Experimentally, unstrained HgSe (F-43m) has a band gap of 0.0 eV (zero-gap material). Calculations on cinnabar-type HgSe (P3221) (+3% biaxial strain in the (11-20) plane, other dimensions held) with HSE06+D3(BJ) yield a calculated energy gap of 1.48 eV.

With PBEsol+DMFT, we obtain for LaNiGe3 (I4mm) a calculated energy gap of 0.00 eV.

When InN (wurtzite, P63mc) is measured, the band gap is 0.69 eV (0 K). Calculations on InN (No. 187) with MS-B86bl yield a calculated energy gap of 0.00 eV.

Calculations on LaRhAs (No. 109) with HSE06 yield a calculated energy gap of 0.00 eV.

With LDA, we obtain for HfNbTi2C4 (Pmm2) a calculated energy gap of 0.00 eV.

With HSE06, we obtain for AlB3As4 (R3m) (on the lattice of AlB3P4) a calculated energy gap of 0.00 eV.

With r²SCAN+D4, we obtain for SbP3O4F4 (No. 1) a calculated energy gap of 3.62 eV.

With HSE06, we obtain for TaHfMo2P4 (No. 38) a calculated energy gap of 0.00 eV.

Experiment gives YInO3 (P63cm) a band gap of 3.8 eV (powder, diffuse reflectance edge). Calculations on YInO3 (No. 194) with B1WC yield a calculated energy gap of 3.43 eV.

Calculations on Sr2MgSb2 (Cmc21) (-0.8% uniaxial strain along [001]) with DD-r²SCANH yield a calculated energy gap of 1.72 eV.

Calculations on Nb3WS8 (No. 12) with HSE06+D3(BJ) yield a calculated energy gap of 0.00 eV.

With GFN1-xTB (tight binding), we obtain for Zr3S2Se4 (No. 146) (-2% [0001] uniaxial strain) (remark: doubtful: it relaxed to a cell whose proportions differ from the given one's by over 8%) a calculated energy gap of 0.09 eV.

Experiment gives unstrained V3Au (A15, Pm-3n) a band gap of 0 eV (a metal, no gap). Calculations on A15 V3Au (-0.8% (110) biaxial strain) with r2SCAN yield a calculated energy gap of 0.00 eV.

With rSCAN, we obtain for NaF3 (No. 166) a calculated energy gap of 2.68 eV.

In experiments on Ta2AlC (211 MAX phase, P63/mmc), the band gap is 0 eV (a metal, no gap). With r²SCAN+SOC, we obtain for Ta2AlC (No. 8) a calculated energy gap of 0.00 eV.

With HSEsol+SOC, we obtain for ScRhGa (P-6m2) a calculated energy gap of 0.00 eV.

Calculations on Cd2Pb2SeTe3 (No. 156) (lattice parameters set to Cd2Hg2SeTe3 values) with HSE06 yield a calculated energy gap of 1.27 eV.

Calculations on In3AlSbP3 (Pm) with r2SCAN yield a calculated energy gap of 0.30 eV.

With HSE06, we obtain for RbScGeCl6 (No. 149) a calculated energy gap of 4.40 eV.

Calculations on Li6PO5Cl (No. 216) with LDA yield a calculated energy gap of 5.44 eV.

Calculations on TaNb3Ru6 (No. 38) with PBEsol yield a calculated energy gap of 0.00 eV.

With HISS, we obtain for Sn2Ge3C (No. 156) (+2.4% equibiaxial strain in (10-10), other strain components zero) a calculated energy gap of 0.00 eV.

With GW (G0W0@r²SCAN), we obtain for Cd4STe3 (No. 38) a calculated energy gap of 1.12 eV.

Calculations on LiScPtSn (No. 216) with HSEsol yield a calculated energy gap of 1.11 eV.

Calculations on KSrI3 (Cmcm) with B3LYP yield a calculated energy gap of 5.18 eV.

Experiment gives NiMn (L1_0, P4/mmm) a band gap of 0 eV (a metal, no gap). With r²SCAN+SOC, we obtain for B2 NiMn (Pm-3m) a calculated energy gap of 0.00 eV.

Experimentally, unstrained Sr2Ta2O7 (Cmcm) has a band gap of 4.6 eV (powder). Calculations on Sr2Ta2O7 (No. 63) (shear strain of +1.12% between the [100] and [001] directions) with RS-DDH yield a calculated energy gap of 5.17 eV.

Calculations on ZrPtAl (P-62m) with HSE06 yield a calculated energy gap of 0.00 eV.

In the lab, MgTe (phase not stated) shows a band gap of 3.6 eV. Calculations on MgTe (No. 166) with r²SCAN+D3(BJ) yield a calculated energy gap of 2.53 eV.

Calculations on Au2AgZn4 (No. 166) (lattice parameters set to Au2CuZn4 values) with PBEsol yield a calculated energy gap of 0.00 eV.

Calculations on LiO8 (No. 2) with r²SCAN+D3(BJ) yield a calculated energy gap of 0.00 eV.

Calculations on SrCoO6Br (No. 149) with r2SCAN yield a calculated energy gap of 1.34 eV.